{"formula": "Zr4AuAsO2", "sg": "No. 187", "xc": "MACE-MPA-0 (machine-learned potential)", "G_VRH [GPa]": 45.66, "isotropic Young's modulus in the Voigt–Reuss–Hill (VRH) scheme [GPa]": 125.2, "C11 [GPa]": 196.0, "C12 [GPa]": 133.8, "C13 [GPa]": 142.2, "C33 [GPa]": 236.1}
{"formula": "K2InBiCl6", "sg": "No. 146", "xc": "mBJ", "hole conductivity effective mass (directional harmonic mean) [mₑ]": 0.588}
{"formula": "COTe", "sg": "No. 160", "case": "at 0.5 GPa", "xc": "rVV10", "computed Eg (direct) [eV]": 2.596}
{"formula": "Li2ZnBr2I2", "sg": "No. 1", "case": "-1% axial strain in the [010] direction", "xc": "HSE06", "electron effective mass m* [mₑ]": 0.39}
{"formula": "Be4OsGe", "sg": "No. 216", "xc": "LDA", "ΔHf [eV atom⁻¹]": -0.18}
{"formula": "Fe2As2O7", "sg": "No. 14", "case": "in the Fe2P2O7 lattice", "xc": "LDA", "net spin moment [μB per atom]": 0.73}
{"formula": "HfZrNb4Mo2C6", "sg": "No. 6", "xc": "r2SCAN", "density of states within about 0.4 eV of the Fermi energy [states/eV per atom]": 0.375}
{"formula": "GaBN2", "sg": "P3m1", "case": "+2% biaxial strain in the (0001) plane, other dimensions held", "xc": "G0W0+BSE", "refractive index at 589 nm including excitonic effects": 2.396}
{"formula": "BiSbSe2Te", "sg": "No. 156", "case": "in the InSbSe2Te lattice", "experimental value": "unstrained BiSbSe2Te (tetradymite solid solution, R-3m): band gap = 0.3 eV (77 K, scanning tunneling spectroscopy)", "xc": "evGW0@r²SCAN", "computed Eg (direct) [eV]": 0.716}
{"formula": "Ti7P3", "sg": "P63mc", "xc": "PBEsol", "mean atomic volume [Å³ per atom]": 14.8}
{"formula": "HfZrSbP", "sg": "No. 187", "xc": "TM", "ΔHf [eV atom⁻¹]": -1.15}
{"formula": "UFe2Si2", "sg": "No. 139", "xc": "SevenNet-l3i5 (machine-learned potential)", "wavenumber of the lowest-lying optical phonon at the Brillouin zone centre (negative if imaginary) [cm^-1]": 91.75}
{"formula": "CdAs2", "sg": "I4122", "case": "-1% biaxial strain in the (110) plane", "xc": "mBEEF", "mean atomic volume [Å³ per atom]": 25.3}
{"formula": "CrFe2Ru", "sg": "No. 119", "xc": "PET-OMat-S (machine-learned potential)", "bulk elastic modulus [GPa]": 54}
{"formula": "Zr2FeSi2", "sg": "No. 12", "xc": "PBEsol", "remark": "without LO-TO splitting", "ω_max(Γ) [cm^-1]": 453}
{"formula": "Ga4Al2N5P", "sg": "No. 8", "case": "at 6 GPa", "xc": "HSE06", "computed Eg (direct) [eV]": 1.171, "median of the energy distribution of optical transitions [eV]": 8.017}
{"formula": "Nb8AlCo3Mo4", "sg": "No. 221", "xc": "BEEF-vdW", "reflectance at 589 nm [%]": 64.08, "index of refraction n for 589 nm light": 4.383, "extinction coefficient κ (λ = 589 nm)": 4.453, "index of refraction n for 193 nm light": 0.837, "extinction coefficient κ (λ = 193 nm)": 2.712}
{"formula": "In2Al6As7Bi", "sg": "P3m1", "xc": "HSE06", "remark": "doubtful: it includes the strain energy of another functional's geometry", "ΔHf [eV atom⁻¹]": -0.45}
{"formula": "CuAgAl2S3Te", "sg": "No. 6", "xc": "PBEsol", "energy per atom referenced to the P1-ordered phase with 67% unlike pairs [meV per atom]": 67.80}
{"formula": "Mn2Zr2CSn2", "sg": "No. 139", "xc": "MS0", "remark": "doubtful: it includes the strain energy of another functional's geometry", "ΔHf [eV atom⁻¹]": -0.44}
{"formula": "Gd6Cu2ZnAg3", "sg": "No. 107", "xc": "PBEsol", "wavenumber of the lowest-lying optical phonon at the Brillouin zone centre (negative if imaginary) [cm^-1]": 39.56}
{"formula": "Ba3Sc2Cr2As2O5", "sg": "No. 139", "case": "ε_biax = -3% in the (100) plane, all other strains zero", "xc": "r2SCAN", "remark": "doubtful: two programs disagree under PBEsol", "strain-induced change in total energy [meV per atom]": 20.63}
{"formula": "Hg2Be3S4Se", "sg": "No. 119", "xc": "HSE03", "computed bandgap [eV]": 2.19}
{"formula": "Al3NiCu2", "sg": "P4mm", "xc": "r2SCAN", "computed bandgap [eV]": 0.00}
{"formula": "Ti2Ag", "sg": "I4/mmm", "case": "-2.25% uniaxial strain along [001], other dimensions held", "xc": "MACE-MPA-0 (machine-learned potential)", "strain-induced change in total energy [meV per atom]": 4.564, "uniaxial normal stress (compression negative) [GPa]": -3.864}
{"formula": "RhCu2", "sg": "No. 63", "xc": "r2SCAN", "mean atomic volume [Å³ per atom]": 12.4}
{"formula": "Zn4MnSe4Te", "sg": "No. 82", "xc": "PET-OMat-S (machine-learned potential)", "C44 [GPa]": 29.30, "Poisson's ratio (Voigt–Reuss–Hill average)": 0.318, "longitudinal wave velocity of the polycrystalline aggregate [km/s]": 3.981, "transverse elastic wave velocity in the polycrystal [km/s]": 2.056, "θD^el [K]": 234.1}
{"formula": "LaLuCu2O5", "sg": "No. 8", "xc": "r2SCAN", "minimum distance from Lu to its nearest neighbors [Å]": 2.216, "longest center-to-vertex distance in the Lu coordination polyhedron [Å]": 2.625}
{"formula": "ordered Ga0.8Al0.2Sb", "sg": "No. 8", "case": "+1.5% axial strain in the [0001] direction", "xc": "r2SCAN", "lattice constant a [Å]": 7.511, "unit-cell edge length b [Å]": 4.336, "c lattice constant [Å]": 18.15, "crystallographic density Dx [g/cm³]": 5.187, "mean nearest-neighbour (NN) spacing [Å]": 2.665, "minimum distance from Ga to its nearest neighbors [Å]": 2.663}
{"formula": "rutile IrO2", "case": "shear strain of +2.25% between the [110] and [001] directions", "xc": "LDA", "density of states within about 0.2 eV of the Fermi energy [states/eV per atom]": 0.451, "strain-induced change in total energy [meV per atom]": 1.879, "stress in shear [GPa]": 2.600}
{"formula": "Sn2ZrS4Te2", "sg": "P-3m1", "case": "at 8 GPa", "xc": "HSEsol", "density of states within about 0.2 eV of the Fermi energy [states/eV per atom]": 0.214}
{"formula": "Pd4Cu3Ga", "sg": "No. 47", "xc": "PBEsol", "crystallographic density Dx [g/cm³]": 10.78, "mean nearest-neighbour (NN) spacing [Å]": 2.575}